| compound | space group | expt. | functional | result |
|---|---|---|---|---|
| LiFeS2O8 | C2/m | - | GGA-PBEsol | cell parameter a 7.915 Å; unit-cell parameter b 5.200 Å; c 6.636 Å; mass per unit volume 3.104 g/cm3; average distance from each atom to its closest neighbor 1.556 Å; lattice angle β of the conventional cell 93.22 degrees |
| tetragonal ZnCd$_{2}$Se$_{3}$ | #119 | - | r²SCAN | c$_{33}$ 73.28 GPa; c$_{44}$ 26.35 GPa; Poisson's ratio (Hill) 0.347; longitudinal sound speed in the polycrystalline material 3.850 km/s; transverse elastic wave velocity in the polycrystal 1.864 km/s; elastic Debye temperature θ$_{D}$ 208.9 K |
| YSc4N5 | R-3m | - | PET-MAD-S 1.6 (machine-learned potential) | lowest optical phonon frequency at Γ (imaginary shown as negative) 117.1 1/cm |
| L10 FeNi | #123 | Fe0.5Ni0.5 (alloy, Fm-3m): saturation moment per atom = 1.69 μB (experimental value quoted from Swartzendruber et al.) | GGA-PBEsol | net spin moment 1.60 Bohr magnetons per atom |